According to DFT-PBEsol, Ti$_2$RhAl$_8$ (space group P4/mmm) (remark: without LO-TO splitting) has an ω$_{max}$(Γ) of 373 cm⁻¹.
According to DFT-PBEsol, Rb$_2$NaAgTiSe$_4$ (space group C222) (pressurized to 4 GPa) (remark: without LO-TO splitting) has an ω$_{max}$(Γ) of 349 cm⁻¹.
According to DFT-r2SCAN, BeO (space group P42/mnm) (+2% uniaxial strain along [110], other dimensions held) (remark: without LO-TO splitting) has an ω$_{max}$(Γ) of 985 cm⁻¹. In the lab, unstrained BeO (bromellite, P63mc) shows a highest zone-centre phonon of 1097 cm⁻¹ (Raman).
At the DFT-r2SCAN level, GeTe2 (space group P3121) (remark: without LO-TO splitting) shows an ω$_{max}$(Γ) of 227 cm⁻¹.
At the DFT-r2SCAN level, monoclinic WO$_3$ (space group P2$_1$/c) (remark: doubtful: the cell's symmetry or starting geometry may have kept it from a lower structure; without LO-TO splitting) shows an ω$_{max}$(Γ) of 1078 cm⁻¹.
At the DFT-PBEsol level, LiYSn$_2$ (space group I4/mmm) (remark: without LO-TO splitting) shows an ω$_{max}$(Γ) of 280 cm⁻¹.
According to PET-MAD-S 1.6 (machine-learned potential), Ba$_4$Mg$_2$BiAsSb$_2$ (space group Pm) (remark: without LO-TO splitting) has an ω$_{max}$(Γ) of 262 cm⁻¹.
According to DFT-PBEsol, CuGaSiSe$_4$ (space group I-4) (remark: without LO-TO splitting) has an ω$_{max}$(Γ) of 407 cm⁻¹.
According to PET-MAD-S 1.6+D3(BJ) (machine-learned potential), Zn$_4$SeSPo$_2$ (space group I-4) (remark: without LO-TO splitting) has an ω$_{max}$(Γ) of 281 cm⁻¹.
According to DFT-PBEsol, ZnAl$_2$GeO$_6$ (space group R3) (remark: without LO-TO splitting) has an ω$_{max}$(Γ) of 705 cm⁻¹.
According to BEEF-vdW, open-framework Si (Si24) (space group Cmcm) (uniaxial strain ∥ [010]: +0.8%) (remark: without LO-TO splitting) has an ω$_{max}$(Γ) of 517 cm⁻¹. Measurements on unstrained Si (Fd-3m) find a highest zone-centre phonon of 521 cm⁻¹ (at room temperature, by Raman spectroscopy).
According to BEEF-vdW, cubic TiS2 (space group Fd-3m) (+6.75% shear strain between [110] and [001]) (remark: without LO-TO splitting) has an ω$_{max}$(Γ) of 375 cm⁻¹.